Relaxed structures from a DFT study of Pb on Ga's site in GaP (F-43m)

They can include metastable forms and reference structures, such as a clean host or a free molecule. Learned potentials proposed many of the starting structures, and made any amorphous part.

A periodic cell (Ga26P27Pb, charge -1), relaxed in r2SCAN with forces of up to 0.13 eV/Å left:
54
Lattice="-8.178 0 8.178 0 8.178 8.178 -8.178 8.178 0" pbc="T T T"
Ga -0.057 2.771 2.78
P -6.839 6.819 4.049
P -4.117 4.092 4.064
P -9.59 9.516 4.067
Ga -2.749 2.726 5.425
Ga -5.466 5.48 5.427
Ga -8.197 8.178 5.43
Ga -2.682 8.175 5.495
Ga -8.181 13.63 5.462
P -6.813 4.097 6.789
P -9.553 6.805 6.804
P -4.085 6.807 6.812
P -12.287 9.519 6.764
P -6.83 9.529 6.803
P -9.562 12.272 6.797
Ga -5.394 2.773 8.121
Ga -8.184 5.444 8.171
Ga -10.927 8.179 8.16
Ga -5.462 8.165 8.167
Ga -8.2 10.904 8.156
Ga -10.895 13.631 8.179
Pb -16.008 8.4 8.526
P -9.568 4.096 9.541
P -12.304 6.815 9.517
P -6.817 6.792 9.54
P -9.552 9.53 9.527
P -4.097 9.532 9.527
P -12.222 12.28 9.51
P -6.837 12.274 9.518
P -9.631 14.933 9.59
P -14.372 10.233 10.159
Ga -10.929 5.476 10.892
Ga -2.775 8.127 10.898
Ga -13.593 8.195 10.938
Ga -8.188 8.165 10.895
Ga -10.92 10.891 10.908
Ga -5.481 10.898 10.875
Ga -13.645 13.56 10.892
Ga -8.226 13.616 10.894
P -12.287 14.951 12.247
P -9.544 6.806 12.272
P -12.197 9.501 12.336
P -6.828 9.532 12.261
P -9.538 12.245 12.266
P -15.03 12.278 12.313
Ga -5.458 8.128 13.582
Ga -13.628 10.889 13.612
Ga -8.199 10.898 13.633
Ga -10.914 13.609 13.619
P -14.943 14.931 14.903
P -9.547 9.565 14.987
P -12.267 12.243 14.993
Ga -10.903 10.897 16.334
Ga -13.637 13.614 16.305

A periodic cell (Ga26P27Pb, atomic moments summing to 0.5 μB), relaxed in r2SCAN with forces of up to 0.10 eV/Å left:
54
Lattice="-8.178 0 8.178 0 8.178 8.178 -8.178 8.178 0" pbc="T T T"
Ga -2.742 2.757 0.026
Ga -5.455 2.741 2.721
Ga -2.765 0.011 2.77
Ga -0.013 2.776 2.773
Ga -8.172 5.439 2.756
Ga -5.417 8.175 2.761
P -4.087 4.096 4.091
P -6.815 6.826 4.091
P -9.544 9.546 4.096
Ga -5.407 0.013 5.411
Ga -8.15 2.756 5.437
Ga -0.002 5.434 5.432
Ga -2.733 8.164 5.445
Ga -2.721 2.737 5.456
Ga -10.893 5.45 5.461
Ga -5.448 5.467 5.452
Ga -8.177 8.19 5.458
Ga -5.443 10.903 5.465
P -6.803 4.107 6.821
P -9.536 6.821 6.82
P -4.086 6.817 6.826
P -12.26 9.547 6.813
P -6.812 9.544 6.825
P -9.537 12.279 6.821
Ga -5.402 2.779 8.167
Ga -13.598 5.437 8.182
Ga -2.748 5.434 8.179
Ga -8.172 5.466 8.184
Pb -16.313 8.192 8.224
Ga -10.898 8.19 8.178
Ga -5.45 8.185 8.188
Ga -8.175 10.915 8.182
P -12.265 6.825 9.54
P -9.533 9.545 9.545
P -6.815 12.287 9.54
P -9.536 4.106 9.551
P -6.805 6.816 9.552
P -4.089 9.547 9.552
P -12.248 12.27 9.558
P -14.818 9.739 9.714
P -9.691 14.877 9.693
Ga -10.905 5.466 10.907
Ga -8.169 8.185 10.906
Ga -10.89 10.904 10.916
Ga -13.624 13.629 10.912
P -9.531 6.817 12.269
P -12.249 9.542 12.286
P -6.804 9.547 12.266
P -14.981 12.269 12.286
P -9.528 12.265 12.278
P -12.258 14.981 12.275
P -14.838 14.876 14.841
P -9.657 9.68 14.877
P -12.255 12.264 15.002

A periodic cell (Ga63P64Pb, charge +1), relaxed in r2SCAN:
128
Lattice="-10.904 0 10.904 0 10.904 10.904 -10.904 10.904 0" pbc="T T T"
Ga -2.773 2.775 0.019
Ga -5.454 5.457 0.006
Ga -8.134 8.137 0.023
Ga -5.457 2.732 2.731
Ga -8.172 5.447 2.732
Ga -2.728 5.458 2.729
Ga -5.444 8.175 2.73
Ga -2.768 0.02 2.769
Ga -0.018 2.774 2.773
Ga -10.88 8.138 2.769
Ga -8.131 10.884 2.772
P -4.088 4.091 4.09
P -6.814 6.817 4.09
P -9.538 9.541 4.099
P -12.267 12.269 4.096
Ga -8.172 2.732 5.447
Ga -10.897 5.457 5.45
Ga -2.729 8.175 5.446
Ga -5.451 0.007 5.452
Ga -2.73 2.732 5.458
Ga -5.451 5.453 5.452
Ga -0.006 5.456 5.454
Ga -13.628 8.183 5.46
Ga -8.173 8.175 5.459
Ga -10.903 10.907 5.46
Ga -5.452 10.899 5.452
Ga -8.179 13.632 5.462
P -6.814 4.091 6.816
P -9.541 6.817 6.818
P -4.089 6.817 6.815
P -12.265 9.544 6.818
P -6.816 9.543 6.817
P -14.991 12.267 6.817
P -9.541 12.268 6.819
P -12.266 14.993 6.816
Ga -8.135 0.02 8.135
Ga -10.884 2.775 8.131
Ga -0.021 8.138 8.135
Ga -2.772 10.885 8.131
Ga -5.446 2.732 8.174
Ga -2.731 5.448 8.174
Ga -13.629 5.465 8.179
Ga -8.174 5.458 8.175
Ga -16.347 8.183 8.179
Ga -10.902 8.183 8.18
Ga -5.458 8.175 8.175
Ga -13.627 10.908 8.18
Ga -8.18 10.904 8.181
Ga -10.905 13.631 8.18
Ga -5.461 13.632 8.18
Ga -8.179 16.35 8.179
P -9.541 4.096 9.543
P -12.266 6.82 9.542
P -6.817 6.818 9.543
P -14.989 9.544 9.542
P -9.541 9.544 9.543
P -4.096 9.542 9.54
P -17.712 12.269 9.541
P -12.266 12.269 9.542
P -6.817 12.268 9.542
P -14.992 14.993 9.542
P -9.541 14.992 9.542
P -12.268 17.712 9.54
Pb -10.906 0.019 10.901
Ga -8.132 2.774 10.886
Ga -10.903 5.464 10.904
Ga -5.449 5.456 10.898
Ga -2.768 8.138 10.883
Ga -13.627 8.183 10.906
Ga -8.18 8.183 10.903
Ga -16.347 10.907 10.905
Ga -10.904 10.907 10.904
Ga -5.459 10.907 10.904
Ga -13.628 13.631 10.902
Ga -8.18 13.631 10.906
Ga -10.903 16.351 10.904
P -12.265 4.096 12.267
P -14.989 6.817 12.266
P -9.541 6.82 12.267
P -17.709 9.541 12.27
P -12.265 9.544 12.266
P -6.817 9.545 12.266
P -14.989 12.268 12.267
P -9.541 12.268 12.267
P -4.095 12.269 12.268
P -17.702 15.012 12.277
P -12.265 14.992 12.266
P -6.815 14.993 12.266
P -15.005 17.709 12.275
P -9.538 17.711 12.269
P -20.324 12.383 12.389
P -12.371 20.334 12.376
Ga -8.178 5.465 13.629
Ga -10.905 8.183 13.628
Ga -5.46 8.183 13.629
Ga -13.627 10.904 13.628
Ga -8.18 10.908 13.628
Ga -16.346 13.632 13.628
Ga -10.902 13.631 13.628
Ga -13.628 16.35 13.629
P -12.265 6.818 14.991
P -14.99 9.543 14.992
P -9.541 9.544 14.991
P -17.703 12.279 15.009
P -12.265 12.268 14.99
P -6.815 12.267 14.992
P -20.435 15.012 15.01
P -14.993 14.996 14.994
P -9.541 14.993 14.993
P -17.717 17.721 14.994
P -12.275 17.709 15.005
P -15.006 20.439 15.007
Ga -8.178 8.182 16.348
Ga -10.904 10.907 16.348
Ga -13.628 13.632 16.346
Ga -16.355 16.359 16.356
P -12.268 9.542 17.711
P -15.009 12.28 17.703
P -9.539 12.269 17.712
P -17.718 14.996 17.718
P -12.276 15.013 17.702
P -20.436 17.708 17.706
P -14.993 17.721 17.718
P -17.704 20.439 17.706
P -12.389 12.388 20.321
P -20.337 20.334 20.339
P -15.01 15.013 20.436
P -17.706 17.709 20.437

A periodic cell (Ga63P64Pb, charge -1), relaxed in r2SCAN:
128
Lattice="-10.904 0 10.904 0 10.904 10.904 -10.904 10.904 0" pbc="T T T"
Ga -5.445 5.449 0.004
Ga -2.726 5.455 2.728
Ga -0.026 2.794 2.799
Ga -8.113 10.902 2.79
P -4.09 4.087 4.088
P -6.817 6.814 4.087
P -9.551 9.535 4.074
P -12.288 12.253 4.079
Ga -8.179 8.186 5.445
Ga -10.905 10.906 5.444
Ga -10.9 5.449 5.459
Ga -5.451 5.453 5.452
Ga -16.353 10.902 5.454
Ga -13.63 13.627 5.451
Ga -10.896 16.384 5.491
P -6.815 4.087 6.813
P -9.534 6.82 6.814
P -4.089 6.814 6.815
P -12.267 9.54 6.813
P -6.811 9.539 6.817
P -14.99 12.268 6.817
P -9.54 12.266 6.811
P -12.27 14.994 6.816
Ga -13.628 5.448 8.179
Ga -8.175 5.456 8.178
Ga -10.904 8.177 8.177
Ga -5.457 8.176 8.178
Ga -0.002 8.162 8.162
Ga -13.629 10.904 8.178
Ga -8.179 10.902 8.175
Ga -2.718 10.903 8.185
Ga -16.356 13.627 8.178
Ga -10.905 13.629 8.173
Ga -13.632 16.348 8.176
Ga -8.176 16.354 8.177
P -9.54 4.089 9.53
P -12.265 6.811 9.543
P -6.807 6.812 9.543
P -14.994 9.54 9.541
P -9.54 9.537 9.543
P -4.091 9.536 9.539
P -17.727 12.254 9.519
P -12.266 12.266 9.542
P -6.815 12.264 9.539
P -14.992 14.994 9.537
P -9.541 14.989 9.54
P -12.271 17.714 9.536
Ga -8.103 2.794 10.877
Ga -10.9 5.445 10.908
Ga -13.63 8.177 10.903
Ga -8.175 8.17 10.905
Ga -2.743 8.161 10.901
Ga -16.363 10.906 10.902
Ga -10.904 10.901 10.904
Ga -5.451 10.902 10.904
Ga -13.635 13.629 10.902
Ga -8.177 13.629 10.902
Ga -16.317 16.383 10.912
Ga -10.906 16.357 10.902
Pb -21.51 11.106 11.205
P -12.278 4.089 12.267
P -14.993 6.82 12.273
P -9.537 6.807 12.271
P -17.733 9.535 12.256
P -12.265 9.537 12.268
P -6.814 9.537 12.268
P -14.996 12.266 12.268
P -9.54 12.265 12.268
P -4.088 12.262 12.267
P -17.654 15.045 12.254
P -12.268 14.989 12.266
P -6.815 14.991 12.268
P -14.985 17.724 12.271
P -9.545 17.724 12.262
P -12.382 20.342 12.347
P -19.858 12.883 12.852
Ga -16.363 8.185 13.628
Ga -10.903 8.171 13.632
Ga -13.633 10.902 13.629
Ga -8.177 10.9 13.631
Ga -16.365 13.629 13.637
Ga -10.905 13.629 13.631
Ga -5.451 13.626 13.628
Ga -19.081 16.329 13.632
Ga -13.631 16.354 13.632
Ga -8.183 16.359 13.624
Ga -16.358 19.075 13.634
Ga -10.937 19.056 13.644
Ga -13.668 21.772 13.644
P -12.265 6.812 15
P -14.99 9.538 14.997
P -9.539 9.537 14.994
P -12.268 12.265 14.993
P -6.814 12.264 14.994
P -14.989 14.99 14.994
P -9.539 14.991 14.992
P -17.722 17.709 14.99
P -12.268 17.695 15.014
P -15.012 20.433 15.014
P -17.647 12.245 15.064
P -20.459 15.045 15.057
Ga -19.075 13.629 16.346
Ga -13.629 8.176 16.351
Ga -16.311 10.906 16.399
Ga -10.904 10.902 16.357
Ga -13.629 13.632 16.359
Ga -8.18 13.626 16.356
Ga -16.357 16.351 16.355
Ga -19.078 19.075 16.354
Ga -13.631 19.075 16.359
P -12.269 9.536 17.716
P -14.971 12.272 17.741
P -9.541 12.262 17.72
P -17.718 14.99 17.722
P -12.263 14.999 17.713
P -20.44 17.724 17.726
P -14.991 17.71 17.72
P -17.698 20.434 17.699
Ga -19.067 21.772 19.044
Ga -16.353 13.632 19.083
Ga -10.92 13.633 19.075
Ga -16.352 19.075 19.081
P -20.365 20.344 20.332
P -12.318 12.315 20.393
P -14.999 14.999 20.449
P -17.697 17.694 20.443
Ga -13.637 13.633 21.791
Ga -19.067 19.055 21.774

A periodic cell (Ga63P64Pb, atomic moments summing to 0.5 μB), relaxed in r2SCAN:
128
Lattice="-10.904 0 10.904 0 10.904 10.904 -10.904 10.904 0" pbc="T T T"
Ga -2.76 2.763 0.006
Ga -5.45 5.449 0.005
Pb -10.891 10.881 0.016
Ga -5.454 2.727 2.726
Ga -8.179 5.455 2.724
Ga -2.728 5.455 2.726
Ga -5.453 8.18 2.726
Ga -2.772 0.002 2.772
Ga -0.006 2.768 2.765
Ga -10.904 8.139 2.768
Ga -8.142 10.902 2.762
P -4.088 4.088 4.088
P -6.816 6.816 4.088
P -9.542 9.541 4.087
P -12.269 12.268 4.089
Ga -8.178 2.727 5.449
Ga -10.903 10.907 5.449
Ga -5.451 0.001 5.452
Ga -2.726 2.727 5.455
Ga -10.899 5.449 5.453
Ga -0.003 5.449 5.453
Ga -5.453 5.45 5.45
Ga -13.627 8.179 5.457
Ga -8.178 8.18 5.451
Ga -2.723 8.177 5.452
Ga -5.45 10.897 5.454
Ga -8.18 13.627 5.453
P -6.816 4.088 6.816
P -9.541 6.819 6.815
P -4.09 6.815 6.814
P -12.262 9.545 6.813
P -6.816 9.538 6.819
P -14.989 12.266 6.817
P -9.543 12.265 6.816
P -12.269 14.992 6.819
Ga -8.132 0.002 8.132
Ga -10.898 2.763 8.144
Ga -2.757 10.899 8.146
Ga -5.448 2.727 8.177
Ga -13.626 5.455 8.182
Ga -8.178 5.455 8.176
Ga -2.725 5.455 8.179
Ga -16.35 8.179 8.18
Ga -10.905 8.181 8.179
Ga -5.452 8.177 8.181
Ga -13.628 10.902 8.179
Ga -8.18 10.904 8.18
Ga -10.904 13.63 8.18
Ga -5.454 13.629 8.18
Ga -8.176 16.35 8.178
P -9.539 4.092 9.54
P -12.263 6.816 9.545
P -6.817 6.815 9.541
P -14.994 9.545 9.545
P -9.541 9.54 9.542
P -4.089 9.54 9.543
P -17.718 12.268 9.538
P -12.267 12.266 9.541
P -6.815 12.265 9.542
P -14.989 14.992 9.539
P -9.542 14.993 9.543
P -12.265 17.723 9.543
Ga -8.138 2.768 10.898
Ga -5.451 5.45 10.901
Ga -10.903 5.452 10.905
Ga -19.039 8.138 10.903
Ga -2.769 8.137 10.904
Ga -13.629 8.181 10.903
Ga -8.178 8.18 10.906
Ga -16.358 10.907 10.905
Ga -10.904 10.905 10.903
Ga -5.451 10.907 10.905
Ga -13.627 13.63 10.904
Ga -8.18 13.629 10.904
Ga -10.903 16.357 10.904
P -12.268 4.092 12.269
P -14.992 6.819 12.268
P -9.542 6.815 12.265
P -17.721 9.541 12.266
P -12.266 9.54 12.267
P -6.814 9.544 12.265
P -14.992 12.265 12.265
P -9.541 12.266 12.267
P -4.088 12.268 12.27
P -17.7 15.01 12.269
P -12.265 14.993 12.266
P -6.819 14.991 12.269
P -15.014 17.696 12.272
P -9.542 17.724 12.265
P -20.29 12.434 12.421
P -12.437 20.288 12.433
Ga -8.181 5.452 13.627
Ga -10.902 8.18 13.63
Ga -5.458 8.179 13.629
Ga -13.628 10.904 13.628
Ga -8.178 10.905 13.629
Ga -16.355 13.627 13.628
Ga -10.904 13.629 13.628
Ga -13.63 16.35 13.632
P -12.266 6.815 14.991
P -14.989 9.538 14.992
P -9.543 9.544 14.993
P -17.698 12.266 15.013
P -12.266 12.265 14.993
P -6.816 12.268 14.992
P -20.443 15.01 15.011
P -14.994 14.988 14.994
P -9.539 14.992 14.989
P -17.721 17.715 14.991
P -12.269 17.696 15.015
P -15.014 20.439 15.015
Ga -8.178 8.18 16.35
Ga -10.903 10.907 16.357
Ga -13.628 13.629 16.355
Ga -16.355 16.357 16.357
P -12.264 9.54 17.719
P -15.009 12.267 17.703
P -9.538 12.268 17.72
P -17.718 14.988 17.717
P -12.268 15.009 17.704
P -20.439 17.696 17.697
P -14.99 17.718 17.722
P -17.696 20.439 17.698
Ga -10.904 8.138 19.039
P -12.405 12.411 20.307
P -20.278 20.288 20.276
P -15.008 15.009 20.443
P -17.695 17.695 20.442

A periodic cell (Ga26P27Pb, charge -1), relaxed in r2SCAN with forces of up to 0.28 eV/Å left:
54
Lattice="-8.178 0 8.178 0 8.178 8.178 -8.178 8.178 0" pbc="T T T"
Pb -7.694 7.812 0.446
P -4.108 4.154 4.051
P -6.831 6.884 4.051
P -9.577 9.586 4.06
Ga -2.74 2.789 5.419
Ga -10.893 5.45 5.445
Ga -5.471 5.522 5.417
Ga -8.198 8.237 5.424
Ga -8.161 2.676 5.515
P -6.803 4.137 6.796
P -4.089 6.847 6.804
P -9.541 6.852 6.792
P -12.275 9.591 6.766
P -6.819 9.574 6.801
P -9.555 12.331 6.786
Ga -5.399 2.827 8.144
Ga -10.907 8.235 8.137
Ga -8.19 10.958 8.142
Ga -10.814 2.676 8.181
Ga -8.174 5.49 8.159
Ga -2.774 5.462 8.174
Ga -5.454 8.206 8.166
P -9.538 4.141 9.537
P -6.802 6.829 9.532
P -12.285 6.886 9.505
P -9.533 9.576 9.515
P -4.109 9.583 9.533
P -12.237 12.28 9.539
P -6.839 12.351 9.492
P -9.811 14.875 9.722
P -14.745 9.905 9.767
Ga -8.198 2.818 10.937
Ga -10.92 5.526 10.869
Ga -5.447 5.453 10.899
Ga -8.166 8.207 10.879
Ga -2.815 8.211 10.933
Ga -10.881 10.93 10.917
Ga -5.485 10.981 10.857
Ga -8.236 13.635 10.939
Ga -13.556 8.283 10.962
P -9.526 6.846 12.246
P -6.804 9.58 12.23
P -12.165 9.562 12.349
P -9.508 12.23 12.327
P -14.986 12.273 12.28
P -12.26 14.991 12.259
Ga -5.404 8.215 13.531
Ga -8.168 5.458 13.567
Ga -13.6 10.928 13.632
Ga -10.794 8.217 13.716
P -14.778 14.858 14.697
P -12.18 12.218 15.004
P -9.38 9.45 15.132
Ga -13.56 13.626 16.274

A periodic cell (Ga26P27Pb, charge -1), relaxed in r2SCAN with forces of up to 0.24 eV/Å left:
54
Lattice="-8.178 0 8.178 0 8.178 8.178 -8.178 8.178 0" pbc="T T T"
Ga -2.755 2.747 0.047
Ga -5.421 5.429 0.034
Ga -0.023 2.692 2.71
Ga -5.506 8.219 2.727
Ga -5.487 2.796 2.765
Ga -8.258 5.484 2.792
Ga -10.96 8.194 2.813
P -4.095 4.137 4.137
P -6.855 6.849 4.119
P -9.572 9.573 4.128
Ga -5.418 0.087 5.43
Ga -8.23 2.796 5.487
Ga -5.478 5.503 5.488
Ga -8.209 8.215 5.493
Ga -2.771 8.24 5.47
Ga -5.478 10.931 5.479
Ga -10.9 10.958 5.508
P -9.574 6.835 6.846
P -6.841 4.135 6.853
P -4.111 6.853 6.86
P -12.283 9.595 6.857
P -6.839 9.571 6.861
P -9.556 12.341 6.873
Pb -8.129 16.026 7.922
Ga -5.503 2.746 8.223
Ga -8.207 5.49 8.225
Ga -10.927 8.21 8.208
Ga -5.465 8.225 8.232
Ga -8.195 10.955 8.218
Ga -2.791 5.478 8.262
P -15.029 9.546 9.536
P -9.568 4.113 9.584
P -12.293 6.843 9.569
P -6.827 6.844 9.587
P -9.556 9.573 9.577
P -4.117 9.583 9.614
P -12.325 12.274 9.573
P -6.858 12.34 9.585
P -9.73 14.948 9.737
Ga -10.913 5.504 10.943
Ga -8.187 8.217 10.948
Ga -10.946 10.927 10.933
Ga -13.662 13.642 10.965
P -15.04 12.209 12.236
P -9.55 6.855 12.321
P -12.319 9.551 12.275
P -6.846 9.609 12.31
P -9.584 12.286 12.304
P -12.296 15.026 12.303
Ga -16.35 13.595 13.591
Ga -10.965 13.644 13.672
P -14.5 14.587 14.531
P -9.668 9.692 14.936
P -12.269 12.235 15.058

A periodic cell (Ga26P27Pb, charge -1), relaxed in r2SCAN with forces of up to 0.14 eV/Å left:
54
Lattice="-8.178 0 8.178 0 8.178 8.178 -8.178 8.178 0" pbc="T T T"
Ga -5.421 2.746 2.723
Ga -8.153 5.395 2.769
Ga -10.927 8.192 2.801
P -4.044 4.101 4.101
P -6.794 6.79 4.089
P -9.516 9.548 4.1
Ga -8.132 2.741 5.413
Ga -13.512 8.158 5.402
Ga -8.162 8.158 5.444
Ga -5.411 5.463 5.471
Ga -10.849 10.931 5.478
P -6.783 4.073 6.808
P -9.521 6.782 6.8
P -4.036 6.819 6.833
P -12.224 9.536 6.806
P -6.789 9.523 6.808
P -9.489 12.307 6.836
Pb -0.371 7.789 7.884
Ga -13.556 5.417 8.146
Ga -10.919 2.774 8.179
Ga -8.151 5.436 8.171
Ga -10.873 8.161 8.164
Ga -5.421 8.178 8.189
Ga -13.691 10.793 8.17
Ga -8.146 10.903 8.174
Ga -10.951 13.558 8.238
P -15.093 9.408 9.436
P -9.522 4.088 9.544
P -12.239 6.8 9.527
P -6.778 6.792 9.542
P -9.502 9.521 9.533
P -12.322 12.154 9.513
P -6.78 12.282 9.526
P -4.059 9.546 9.558
P -9.81 14.738 9.892
Ga -13.686 8.162 10.824
Ga -16.33 10.827 10.831
Ga -10.86 5.478 10.915
Ga -8.124 8.179 10.906
Ga -10.897 10.869 10.885
Ga -13.597 13.579 10.894
P -12.311 9.498 12.193
P -14.985 12.191 12.2
P -9.5 12.202 12.244
P -9.487 6.825 12.289
P -6.746 9.532 12.267
P -12.237 14.957 12.252
Ga -10.922 8.221 13.579
Ga -13.613 10.878 13.597
Ga -16.256 13.591 13.582
Ga -10.874 13.583 13.6
P -9.715 9.799 14.797
P -14.7 14.845 14.787
P -12.258 12.235 14.974

A periodic cell (Ga26P27Pb, charge +1), relaxed in r2SCAN:
54
Lattice="-8.178 0 8.178 0 8.178 8.178 -8.178 8.178 0" pbc="T T T"
Ga -2.777 2.759 0.023
Ga -5.441 5.416 0.041
Ga -5.449 2.708 2.741
Ga -2.73 5.436 2.73
Ga -2.767 0.002 2.769
Ga -0.024 2.756 2.776
Ga -8.154 5.414 2.758
Ga -5.424 8.129 2.774
P -4.094 4.078 4.095
P -6.822 6.796 4.11
P -9.544 9.525 4.098
Ga -5.43 0.006 5.429
Ga -8.167 2.759 5.417
Ga -0.039 5.415 5.439
Ga -2.777 8.131 5.419
Ga -2.742 2.709 5.451
Ga -5.458 5.432 5.462
Ga -10.906 5.454 5.465
Ga -8.183 8.172 5.464
Ga -5.469 10.895 5.468
P -6.829 4.078 6.831
P -9.546 6.811 6.824
P -4.104 6.798 6.825
P -12.275 9.525 6.829
P -6.824 9.531 6.825
P -9.556 12.238 6.818
Pb -8.195 0.041 8.181
Ga -5.421 2.756 8.171
Ga -2.757 5.412 8.159
Ga -8.186 5.456 8.185
Ga -10.906 8.171 8.187
Ga -5.464 8.172 8.183
Ga -8.185 10.895 8.185
P -9.541 4.075 9.542
P -6.823 6.811 9.547
P -9.545 9.531 9.546
P -4.093 9.524 9.545
P -12.266 6.8 9.55
P -6.816 12.237 9.558
P -12.265 12.267 9.558
P -9.635 14.879 9.643
P -14.869 9.64 9.682
Ga -5.466 5.453 10.905
Ga -8.187 8.171 10.905
Ga -10.903 10.894 10.901
P -9.547 6.801 12.267
P -12.277 9.544 12.273
P -6.826 9.525 12.274
P -14.993 12.27 12.287
P -9.558 12.268 12.264
P -12.277 14.971 12.277
P -9.686 9.651 14.859
P -14.913 14.882 14.915
P -12.289 12.272 14.993

A periodic cell (Ga26P27Pb, charge -1), relaxed in HSE06:
54
Lattice="-8.178 0 8.178 0 8.178 8.178 -8.178 8.178 0" pbc="T T T"
Ga -0.056 2.776 2.778
P -4.106 4.094 4.07
P -6.84 6.824 4.054
P -9.589 9.516 4.065
Ga -2.748 2.719 5.43
Ga -5.47 5.472 5.424
Ga -8.199 8.181 5.434
Ga -2.673 8.174 5.505
Ga -8.188 13.63 5.465
P -6.825 4.098 6.787
P -9.551 6.8 6.802
P -4.089 6.803 6.805
P -12.289 9.516 6.768
P -6.827 9.53 6.803
P -9.56 12.262 6.798
Ga -5.396 2.78 8.12
Ga -8.182 5.448 8.176
Ga -10.92 8.179 8.156
Ga -5.462 8.162 8.164
Ga -8.197 10.899 8.159
Ga -2.739 10.891 8.159
Ga -10.893 13.63 8.17
Pb -15.986 8.398 8.549
P -9.571 4.095 9.531
P -12.301 6.824 9.514
P -6.813 6.797 9.544
P -9.553 9.53 9.53
P -4.111 9.53 9.535
P -12.219 12.283 9.509
P -6.838 12.278 9.517
P -9.633 14.939 9.588
P -14.365 10.245 10.165
Ga -10.931 5.473 10.884
Ga -2.782 8.129 10.901
Ga -13.592 8.196 10.941
Ga -8.193 8.161 10.895
Ga -10.926 10.887 10.906
Ga -5.476 10.911 10.88
Ga -13.65 13.555 10.887
Ga -8.225 13.621 10.897
P -6.821 9.53 12.245
P -12.293 14.94 12.241
P -9.551 6.803 12.268
P -12.194 9.496 12.339
P -9.545 12.245 12.262
P -15.031 12.281 12.316
Ga -5.454 8.13 13.574
Ga -13.63 10.884 13.606
Ga -8.195 10.892 13.619
Ga -10.915 13.609 13.618
P -14.943 14.938 14.901
P -9.531 9.569 15.003
P -12.273 12.242 14.985
Ga -13.635 13.618 16.308

A periodic cell (Ga26P27Pb, net moment 1 μB), relaxed in HSE06:
54
Lattice="-8.178 0 8.178 0 8.178 8.178 -8.178 8.178 0" pbc="T T T"
Ga -2.743 2.758 0.022
Pb -8.148 8.152 0.029
Ga -5.452 2.747 2.73
Ga -2.763 0.014 2.775
Ga -0.009 2.768 2.764
Ga -8.174 5.439 2.764
Ga -5.424 8.182 2.758
P -4.085 4.102 4.098
P -6.814 6.828 4.097
P -9.542 9.552 4.101
Ga -5.405 0.015 5.416
Ga -8.158 2.759 5.439
Ga -2.737 8.18 5.446
Ga -2.719 2.745 5.465
Ga -10.895 5.458 5.463
Ga -5.447 5.469 5.459
Ga -8.177 8.192 5.461
Ga -5.447 10.908 5.465
P -6.808 4.108 6.824
P -9.537 6.826 6.823
P -4.083 6.824 6.828
P -6.813 9.55 6.827
P -12.26 9.552 6.819
P -9.533 12.29 6.827
Ga -5.416 2.771 8.175
Ga -13.594 5.437 8.184
Ga -2.753 5.437 8.189
Ga -8.173 5.471 8.187
Ga -10.899 8.192 8.183
Ga -5.447 8.192 8.189
Ga -8.175 10.919 8.185
P -12.263 6.827 9.545
P -9.533 9.549 9.548
P -6.815 12.29 9.544
P -9.537 4.107 9.551
P -6.808 6.827 9.551
P -4.088 9.552 9.556
P -12.262 12.271 9.556
P -14.852 9.706 9.685
P -9.696 14.875 9.705
Ga -10.902 5.468 10.912
Ga -5.45 5.461 10.912
Ga -8.171 8.19 10.912
Ga -10.895 10.909 10.913
P -9.534 6.825 12.276
P -12.257 9.547 12.28
P -6.803 9.552 12.271
P -14.984 12.269 12.276
P -9.533 12.267 12.281
P -12.26 14.989 12.276
Ga -8.173 5.437 13.606
P -14.828 14.871 14.837
P -9.646 9.674 14.891
P -12.255 12.267 15.002

A periodic cell (Ga26P27Pb, charge -1), relaxed in DD-RSH-CAM with forces of up to 0.12 eV/Å left:
54
Lattice="-8.178 0 8.178 0 8.178 8.178 -8.178 8.178 0" pbc="T T T"
Ga -0.061 2.775 2.779
P -6.843 6.825 4.05
P -4.106 4.095 4.069
P -9.592 9.512 4.065
Ga -2.748 2.718 5.429
Ga -5.472 5.474 5.422
Ga -8.199 8.18 5.434
Ga -0.014 5.456 5.469
Ga -2.665 8.171 5.512
P -6.826 4.099 6.785
P -9.552 6.8 6.802
P -4.091 6.804 6.804
P -12.289 9.512 6.765
P -6.827 9.53 6.803
P -9.561 12.26 6.798
Ga -5.395 2.779 8.115
Ga -8.182 5.448 8.176
Ga -2.712 5.455 8.167
Ga -10.92 8.178 8.157
Ga -5.463 8.162 8.165
Ga -8.197 10.899 8.16
Ga -2.736 10.887 8.158
Pb -15.967 8.402 8.568
P -9.573 4.096 9.53
P -12.305 6.825 9.512
P -6.811 6.796 9.546
P -9.553 9.531 9.53
P -4.111 9.532 9.534
P -12.216 12.283 9.504
P -6.839 12.28 9.517
P -9.627 14.95 9.579
P -14.359 10.255 10.17
Ga -10.933 5.474 10.883
Ga -2.785 8.127 10.899
Ga -13.593 8.196 10.94
Ga -8.192 8.161 10.894
Ga -10.927 10.885 10.906
Ga -5.477 10.912 10.88
Ga -13.651 13.546 10.887
Ga -8.228 13.623 10.892
P -6.822 9.531 12.245
P -12.296 14.935 12.238
P -9.552 6.803 12.266
P -12.19 9.492 12.343
P -9.544 12.244 12.261
P -15.036 12.281 12.319
Ga -5.456 8.128 13.571
Ga -13.63 10.883 13.604
Ga -8.196 10.889 13.622
Ga -10.916 13.607 13.617
P -14.952 14.95 14.907
P -9.516 9.557 15.018
P -12.273 12.241 14.986
Ga -13.639 13.621 16.305
